Simulation summary

Compound & Symmetry & Case & Theory & Remark & Result & measured \\
\hline
Cs2CuYBr6 & Fm-3m & - & MACE-MPA-0 (machine-learned potential) & - & lowest optical phonon at the zone centre (negative if imaginary) 22.30 cm⁻¹ & - \\
HfSSe & P-3m1 & - & PBE+D3(BJ) & - & formation energy -1.51 eV per atom & - \\
SnSi7Ge8 & Pm & +2% biaxial strain in the (100) plane, other dimensions held & DFT-PBEsol & - & mean distance to the nearest neighbour 2.433 Å; shortest distance from Si to its first shell of neighbours 2.375 Å; longest distance from Si to its first shell of neighbours 2.487 Å & - \\
InGa3B4O12 & R32 & biaxially strained by -2.4% in the (0001) plane, cell otherwise fixed & HSE06@PBE & - & calculated smallest direct gap 4.783 eV & - \\
AlN & Fm-3m & - & PET-OMat-S (machine-learned potential) & - & longitudinal speed of sound in a polycrystal 10.87 km/s; transverse speed of sound in a polycrystal 6.811 km/s; elastic Debye temperature 1098 K & AlN (P63mc): longitudinal speed of sound 10400 m/s (single crystal, thickness extensional mode), transverse speed of sound 6.27 km/s (typical polycrystalline ceramic, density 3.23 g/cm3), Debye temperature 1150 K (298 K) \\
CoPd & P3m1 & spin-polarized, FM & DFT-PBEsol & - & magnetic moment 1.04 μB per atom & CoPd (Fm-3m): saturation moment per atom 1.16 μB (extrapolated to 0 K and infinite field, magnetic induction) \\
Ag2NiVF7 & Imma & - & DFT (r2SCAN) & - & largest spin moment on one atom 1.840 μB & - \\
ScInN2 & R-3m & - & HSEsol & - & calculated band gap 2.09 eV & - \\
WCrSi4 & Cmmm & (001) biaxial strain, ε = +1.6% & PET-OMAD-S (machine-learned potential) & - & volume 12.9 Å³ per atom & - \\
BaSrTi2O6 & Fm-3m & +1.5% uniaxial strain along [111] & DFT-PBEsol & - & lattice constant a 7.898 Å; density 5.619 g/cm³; mean distance to the nearest neighbour 2.135 Å; shortest distance from Sr to its first shell of neighbours 2.775 Å; longest distance from Sr to its first shell of neighbours 2.809 Å; mean transverse strain -0.338 % & - \\
WSSe & P-6m2 & +2% biaxial strain in the (0001) plane & rev-vdW-DF2 & - & calculated band gap 0.42 eV & WSSe (P3m1): optical gap 1.9 eV (film, 1 layer, 0 K, photoluminescence) \\
Mg2Zn5O7 & R3m & - & DFT (r2SCAN) & - & lattice constant a 3.226 Å; lattice constant c 55.24 Å; density 4.878 g/cm³; mean distance to the nearest neighbour 1.972 Å; shortest distance from Mg to its first shell of neighbours 1.963 Å; longest distance from Mg to its first shell of neighbours 1.974 Å & - \\
Al5P4As & I-4 & on the lattice of Al5P4Sb & GFN1-xTB (tight binding) & without LO-TO splitting & highest zone-center phonon 384 cm⁻¹ & - \\
Ag2Se & Fm-3m & (001) biaxial strain, ε = -2.4% & PBE+D3(BJ) & - & volume 21.1 Å³ per atom & unstrained Ag2Se (P212121): volume 19.86 Å³/atom (290 K, diffraction) \\
Sr5Al9 & R-3m & -1% biaxial strain in the (0001) plane & PET-OMAD-S (machine-learned potential) & - & energy relative to the unstrained cell 1.402 meV/atom; mean in-plane stress, positive in tension -0.925 GPa & - \\
InGaAl2N4 & Pm & - & DFT (r2SCAN) & - & lattice constant a 5.254 Å; lattice constant b 3.218 Å; lattice constant c 5.615 Å; density 5.151 g/cm³; mean distance to the nearest neighbour 1.924 Å; β of the conventional cell 90.13 ° & - \\
Hf3SnO8 & I-42m & - & DFT-PBE & without LO-TO splitting & highest zone-center phonon 687 cm⁻¹ & - \\
HfNbSi2 & Pmc21 & - & DFT-PBEsol & - & calculated band gap 0.00 eV & - \\
Na6MnSi3P & P6_3mc & - & DFT-PBE & - & largest spin moment on one atom 1.060 μB & - \\
Sn2GeSe3 & P-3m1 & - & PET-OMat-S (machine-learned potential) & - & formation energy -0.35 eV per atom & - \\
ScGaN2 & R-3m & - & DFT-PBEsol & without LO-TO splitting & highest zone-center phonon 640 cm⁻¹ & - \\
lautite (CuAsS) & - & - & WC & - & volume 19.3 Å³ per atom & volume 19.37 Å³/atom (diffraction) \\
AgMnO2 & P6_3/mmc & - & DFT (r2SCAN) & - & calculated band gap 0.00 eV & AgMnO2 (C2/m): band gap 1.43 eV (powder, indirect optical transition) \\
IrPtGe2 & Pmn2_1 & - & TPSS & - & density of states within about 0.2 eV of the Fermi level 0.147 states/eV per atom & - \\